Computed values

Na3LiB4C4 (P-6m2) by GAM -> bulk modulus 137 GPa
ordered MgTe$_{0.5}$S$_{0.5}$ (Cm) by TASK -> electron effective mass 0.40 electron masses
Ag$_2$BaHfSe$_4$ (I222), (010) facet, 11.4 Å film by hybrid DFT (HSE06) -> theoretical band gap 2.25 eV
wurtz-stannite Cu$_2$MgS$_4$Si, Cd substituting for Cu, 1 in 8 by hybrid DFT (HSE06) (remark: doubtful: it includes the strain energy of another functional's geometry) -> substitution energy 2.06 eV
Pd$_2$SiY (P6$_3$/mmc), neutral Si-site vacancy, 32-atom cell, from the pure elements by hybrid DFT (HSE06) (remark: doubtful: it includes the strain energy of another functional's geometry) -> formation energy 2.49 eV
IrO$_4$Ta (C2/m), (100) facet, 5.9 Å film by r2SCAN+D3(BJ)-ATM -> surface energy 1.12 J/m²
Ba$_3$O$_6$Y$_2$ (I4/mmm), (101) facet, 4.3 Å film by hybrid DFT (HSE06) -> theoretical smallest direct gap 3.626 eV
Ag$_2$SrTe$_2$ (P-3m1), neutral interstitial Sr, 45-atom cell, from the pure elements by hybrid DFT (HSE06) (remark: doubtful: it includes the strain energy of another functional's geometry) -> formation energy 1.32 eV
Al$_4$Pt$_3$Rh (R3), Zn substituting for Pt, 1 in 12 by hybrid DFT (HSE06) -> substitution energy 1.33 eV
C$_6$Hf$_5$Nb$_4$ (P1) by DFT (PBEsol) -> formation energy -0.76 eV per atom
GePtSe (Pca2$_1$) by DFT (r2SCAN) -> volume 18.6 Å³ per atom; vs measured: volume 18.24 Å³/atom (diffraction)
CoGeLaN (P4/nmm) by DFT (PBEsol) -> volume 15.5 Å³ per atom
InLaPd (P-62m), (10-10) facet, 19.7 Å film by r2SCAN+SOC -> density of states within about 0.2 eV of the Fermi level 0.754 states/eV per atom
Mg2GaAl2InO8 (Cm) by DFT (PBEsol) -> onset of strong absorption (10 per μm) 4.160 eV, reflectance at 589 nm 10.72 %, refractive index at 589 nm 1.974, extinction coefficient at 589 nm 0.000, refractive index at 193 nm 2.081, extinction coefficient at 193 nm 0.468
NaCuS (P63/mmc), neutral O interstitial, 24-atom cell, from the pure elements by AM05 (remark: doubtful: it includes the strain energy of another functional's geometry) -> formation energy -0.37 eV
FeMnTa$_2$ (Fm-3m) by LDA (VWN) -> magnetic moment 0.19 μB per atom
KHfO3 (C2/c), (110) surface, 7.7 Å film by HSE12s -> ionization energy 5.59 eV
NiPt$_5$, slab model of the (010) surface, about 12 Å thick by vdW-DF2 -> magnetic moment 0.22 μB per atom
AuMg$_4$PtRh$_2$ (R-3m) by PBEsol+DMFT -> largest lasting moment of a d shell in the paramagnet 0.000 μB, largest instantaneous moment of a d shell 0.959 μB, mass enhancement of the quasiparticles 1.040
TiPdGe (P31m) by HSEsol (remark: doubtful: the average over energy may be far from the value at the Fermi level itself, and can even change the other way) -> density of states within about 0.4 eV of the Fermi level 0.369 states/eV per atom
GeLa$_6$S$_2$Te$_3$ (C2/m) by DFT (r2SCAN) -> lattice constant a 7.571 Å, lattice constant b 13.11 Å, lattice constant c 7.854 Å, density 6.087 g/cm³, mean distance to the nearest neighbour 3.066 Å, β of the conventional cell 108.7 °
Au$_2$Pt (P-3m1), (10-11) facet, 11.6 Å film by DFT (r2SCAN) -> density of states within about 0.2 eV of the Fermi level 0.436 states/eV per atom
FSeY (P2$_1$/m) by MS0 -> theoretical widest gap near the Fermi level 2.705 eV, theoretical gap between filled and empty levels 2.705 eV
P2S7 (P-1), Cl substituting for S (site 3 of 7), 1 in 28 by PBEsol+SOC -> net spin moment of the cell 1.009 μB, largest spin moment on one atom 0.356 μB, largest orbital moment on one atom, in size 0.001 μB